DFT results

1. Hf1 Se6 Zr1 (P-1, No. 2): HSE06+D3 calculated band gap 1.1 eV
2. zinc cyanamide (R-3m, No. 166): evGW0@r²SCAN calculated band gap 4.2 eV; vs measured: ZnCN2 (I-42d): band gap = 4.32 eV (indirect gap)